Calculated properties

At the r2SCAN+U level, RbKMnCl5 [Pmmm, #47] shows a computed least direct gap of 1.20 eV.
According to HSE06, CsHClF [Ima2] has a computed least direct gap of 6.49 eV.
At the PBE level, K3SbSe4 (potassium tetraselenoantimonate) [I-43m, #217] shows a computed least direct gap of 1.44 eV.
According to PBE, Na3O(NO2) [Amm2, #38] has a computed least direct gap of 0.98 eV.
At the HSE06 level, BiBO3 [P63mc] shows a computed least direct gap of 4.74 eV.
According to HSE06, TlI (thallium iodide) [P63/mmc, #194] has a computed least direct gap of 3.43 eV. Measurements on TlI (Cmcm) find a band gap of 2.79 eV.
According to HSE06, Zr3Pt4Sb4 [P-43m, #215] has a computed least direct gap of 1.69 eV.
At the PBE level, orthorhombic bismuth manganite shows a computed least direct gap of 1.00 eV. As measured, BiMnO3 (monoclinic distorted perovskite, C2/c) has a band gap of 0.9 eV (powder, soft X-ray emission and absorption).